Simulation summary

Task: estimate the GGA-PBEsol result for TbCuAs2 (space group P4/nmm).
Answer: net magnetization 1.5 μB per atom

Q: What does r²SCAN give for Ir3Au2 (space group R-3m)?
A: The D(E) averaged from about 0.2 eV below to about 0.2 eV above E_F is 0.978 states/eV per atom.

Task: estimate the SevenNet-0 (machine-learned potential) result for Rh3Zn2In (space group P4/mmm).
Answer: elastic tensor component C44 72.25 GPa, VRH Poisson's ratio 0.380, longitudinal sound speed in the polycrystalline material 4.717 km/s, transverse acoustic velocity v_T in polycrystalline form 2.074 km/s and Debye temperature derived from elastic moduli 282.9 K

Task: estimate the Hartree-Fock result for NaCuIn2Se4 (space group C2) (remark: doubtful: it includes the strain energy of another functional's geometry).
Answer: total energy with respect to the I-42m-ordered phase -13.18 meV/atom

Q: What does LDA give for Fe5GaGe2 (space group I4/mmm)?
A: The D(E) averaged from about 0.2 eV below to about 0.2 eV above E_F is 0.546 states/eV per atom, the electron spin polarization in an energy window around E_F is 11.96 %, the Hill shear modulus is 122.2 GPa, the E_VRH is 315.0 GPa, the elastic tensor component C11 is 374.0 GPa and the elastic tensor component C12 is 189.2 GPa.

Q: What does r²SCAN give for tetragonal hafnia (uniaxial [110] strain of +1.6%, laterally clamped) (remark: doubtful: two programs disagree under PBEsol)?
A: The strain energy is 4.185 meV/atom.

Task: estimate the r²SCAN result for La2Cu4P3 (space group I-4m2).
Answer: formation energy per atom -0.8 eV per atom

Task: estimate the MACE-MPA-0 (machine-learned potential) result for RhNiPt2Al4 (space group Imm2) (uniaxial strain ∥ [010]: -2.4%) (remark: doubtful: it relaxed to a cell whose proportions differ from the given one's by over 8%).
Answer: volume per atom 14 Å³ per atom

Task: estimate the r²SCAN result for 2H-cuprous aluminate (space group P6_3/mmc) (uniaxial strain ∥ [11-20]: +2.4%).
Answer: average electron effective mass 0.71 m_0

Task: estimate the GGA-PBEsol result for lithium cyanide (LiCN) (space group Cc) (at p = 0.5 GPa).
Answer: theoretical electronic band gap 4.8 eV

Task: estimate the PET-MAD-S 1.6 (machine-learned potential) result for Ca4SeTe3 (space group Cmmm).
Answer: formation energy per atom -2.0 eV per atom

Task: estimate the r2SCAN+rVV10 result for C30H12O4 (space group P-1) (at p = 2 GPa).
Answer: volume per atom 9 Å³ per atom
As measured, C30H12O4 (P-1) at ambient pressure has a volume of 9.64 Å³/atom (100 K, diffraction).